Simulation summary

At the PBEsol on HSE06 bands + spin-orbit coupling level, Al2GaInN4 (I-42m, tetragonal) (+2.4% biaxial strain in the (001) plane) shows an orientation-averaged electron mobility at room temperature of 957.5 cm2/V·s, an electron mobility at room temperature averaged over directions in the strained plane of 1024 cm2/V·s, a mobility of electrons along the normal to the strained plane at room temperature of 824.0 cm2/V·s, a Tr(μ_h)/3 at room temperature of 56.41 cm2/V·s, an average hole mobility in the strained plane at room temperature of 55.18 cm2/V·s and a hole mobility perpendicular to the strained plane at room temperature of 58.87 cm2/V·s.
According to PBEsol, HgS5Zn4 (I-4, tetragonal) has a formation energy per atom of -0.70 eV atom⁻¹.
According to HSE06, CuAgGa4As2S4 (C222) has a frequency of the highest optical mode at Γ in the computed cell of 346.6 cm⁻¹ and an enthalpy of mixing ΔH_mix from the I-4m2 end members CuGa2AsS2 and AgGa2AsS2 of 7.278 meV per atom.
At the r2SCAN level, Be2SeTe (I-42d, tetragonal) (+2.25% biaxial strain in the (100) plane) shows a lowest zone-centre optic mode frequency (negative when imaginary) of 115.4 cm⁻¹, a ⟨ε_∞⟩ of 6.289 and a static refractive index n(0) averaged over directions of 2.508.
According to HSE06, SrCdIn2Ge (I4mm) has an atomic volume of 26.9 A^3/atom.
At the PBEsol level, PTi2 (P-62m, hexagonal) shows a density of states within about 0.2 eV of the Fermi energy of 1.036 states/eV per atom.
At the HSE06 level, Cs2MoOBr5 (I4mm) (remark: without LO-TO splitting) shows a maximum zone-center phonon frequency (no LO-TO splitting) of 1021 cm⁻¹.
At the HSEsol+SOC level, MoRu3 (P63/mmc, hexagonal) shows a calculated bandgap energy of 0.00 eV.
According to r2SCAN+D3(BJ)-ATM, GeHfZr (P4/nmm, tetragonal) has a density of states within about 0.2 eV of the Fermi energy of 0.579 states/eV per atom.
According to revTPSS, N3NbTiZr (P3m1, trigonal) has a density of states within about 0.2 eV of the Fermi energy of 0.403 states/eV per atom.
At the HSE06 level, LaInS2 (P63/mmc) shows a calculated bandgap energy of 1.99 eV.
At the HSE06 level, MgMoN2 (P63/mmc, hexagonal) (+2% uniaxial strain along [0001]) shows a calculated lowest direct bandgap of 2.481 eV.
According to LDA, PbSeTe4Zn4 (R3m, rhombohedral) has a harmonic mean of the directional hole effective masses of 0.332 m_0.
According to r2SCAN+SOC, Al5As3In2Sb4 (R3m, rhombohedral) has an atomic volume of 28.1 A^3/atom.
According to MACE-MPA-0 (machine-learned potential), Al2AsIn2PSb2 (Cm, monoclinic) has a polycrystalline P-wave velocity of 4.247 km/s, an isotropic aggregate V_S of 2.237 km/s and a Debye temperature derived from elastic moduli of 243.8 K.
According to HSE03, α-Sn (Fd-3m) (+1.6% uniaxial strain along [001]) has a density of states within about 0.2 eV of the Fermi energy of 0.017 states/eV per atom.
At the MACE-MPA-0 (machine-learned potential) level, IrNiPtTa (Pmmm, orthorhombic) shows a formation energy per atom of -0.56 eV atom⁻¹.
At the r2SCAN level, CSi2Sn (Fmm2, orthorhombic) (-3% biaxial strain in the (010) plane) shows a lattice parameter a of 3.567 Å, a lattice constant b of 9.121 Å, a cell length c of 8.797 Å, a theoretical density of 4.337 g/cc, a mean distance to the closest neighbouring atom of 1.973 Å and a shortest Sn nearest-neighbour distance of 2.171 Å.
At the r2SCAN level, LaZrN2 (R-3m) (on the lattice of YZrN2) shows an in-plane ρ_0 × λ (⊥ c) of 13.88 10⁻¹⁶ Ω m² and a ρ × λ parallel to the c axis of 10.94 10⁻¹⁶ Ω m².
At the PBEsol+SOC level, Al6Ga2GdLa (Amm2, orthorhombic) shows a density of states within about 0.4 eV of the Fermi energy of 0.678 states/eV per atom, a largest local spin magnetic moment μ_spin of 6.709 μB, a largest absolute orbital contribution to an atom's magnetic moment of 0.144 μB and an enthalpy of mixing ΔH_mix from the I4mm end members LaGaAl3 and GdGaAl3 of 3.177 meV per atom.
According to r2SCAN+SOC, SrInZn2Ga (Imm2) has an atomic volume of 21.8 A^3/atom.
According to r2SCAN, Al3BSb4 (Amm2, orthorhombic) has an atomic volume of 26.6 A^3/atom.
At the HSE06 level, MoOBr2I2 (C2/m) (+1.5% biaxial strain in the (001) plane, other dimensions held) shows a density of states within about 0.2 eV of the Fermi energy of 0.104 states/eV per atom.
At the PBEsol level, Ca2RuPt3 (R-3m) shows a formation energy per atom of -0.64 eV atom⁻¹.
When O2Ti (Pnma) is measured, a = 9.459, b = 2.958, c = 4.902 Å (diffraction, on the paper's own axes). When O2Ti (O2Ti-R (ramsdellite), Pnma) at ambient pressure is measured, the density is 3.87 g/cm³. According to HSE06, ramsdellite O2Ti (at 10 GPa) has a lattice parameter a of 9.064 Å, a lattice constant b of 2.917 Å, a cell length c of 4.678 Å, a theoretical density of 4.290 g/cc, a mean distance to the closest neighbouring atom of 1.852 Å and a shortest Ti nearest-neighbour distance of 1.837 Å.
At the HSE06 level, AlCuMo (P4/nmm, tetragonal) (remark: doubtful: it includes the strain energy of another functional's geometry) shows a formation energy per atom of -0.19 eV atom⁻¹.
According to PBEsol, Cd2Na4S2SeTe (Cm, monoclinic) has a shear modulus (VRH average) of 14.43 GPa, an E_Hill of 37.21 GPa, a frequency of the highest optical mode at Γ in the computed cell of 279.2 cm⁻¹, an enthalpy of mixing ΔH_mix from the P3m1 end members Na2CdSTe and Na2CdSSe of 2.735 meV per atom, a ν_VRH of 0.289 and a polycrystalline P-wave velocity of 3.498 km/s.
At the HSE06 level, GaGeSb (R-3m) shows a density of states within about 0.2 eV of the Fermi energy of 0.037 states/eV per atom.
At the PBEsol level, HfO5SiZn (C2/c, monoclinic) (remark: doubtful) shows a harmonic mean of the directional hole effective masses of 3.163 m_0.
According to PBEsol+D3(BJ), Ag4GaInZn2 (Cmmm, orthorhombic) has an atomic volume of 15.8 A^3/atom.
According to LDA, S10Sn3Zr2 (P-3m1, trigonal) has a calculated bandgap energy of 0.84 eV.
Experimentally, LaNiO3 (R-3c) has a volume of 11.25 Å³/atom (diffraction). At the PET-OMat-S (machine-learned potential) level, rhombohedral LaNiO3 shows an atomic volume of 11.7 A^3/atom.